{"formula": "L10 MnPd", "case": "-0.5% biaxial strain parallel to (001)", "xc": "PBEsol", "volume [Å³ per atom]": 13.9, "experiment": "unstrained MnPd (P4/mmm): volume = 14.84 Å³/atom (diffraction)"}
{"formula": "trigonal Ag2Al3", "sg": "P-3m1, no. 164", "xc": "RPA@r2SCAN", "formation energy [eV per atom]": 0.05}
{"formula": "orthorhombic MgPt2In", "sg": "Cmcm, no. 63", "xc": "LDA", "density of states within about 0.2 eV of the Fermi level [states/eV per atom]": 0.246}
{"formula": "monoclinic Y2AgAuS4", "sg": "Pm, no. 6", "xc": "r2SCAN+D3(BJ)", "remark": "doubtful", "mean electron effective mass [electron masses]": 0.37}
{"formula": "Ta2O5", "sg": "Pmmn", "case": "at 10 GPa", "xc": "PBE0", "theoretical smallest direct gap [eV]": 4.990, "experiment": "Ta2O5 (Amm2) at ambient pressure: band gap = 4.0 eV (powder, diffuse reflectance)"}
{"formula": "tetragonal CsBe4P3", "sg": "P4/mmm, no. 123", "case": "at 8 GPa", "xc": "HISS", "theoretical smallest direct gap [eV]": 1.575}
{"formula": "trigonal Ir2Ni", "sg": "P-3m1, no. 164", "case": "uniaxial strain ∥ [11-20]: -2%", "xc": "r2SCAN+rVV10", "volume [Å³ per atom]": 12.9}
{"formula": "rhombohedral Na2Li2BaP2", "sg": "R-3m, no. 166", "xc": "PBEsol", "bulk modulus [GPa]": 36}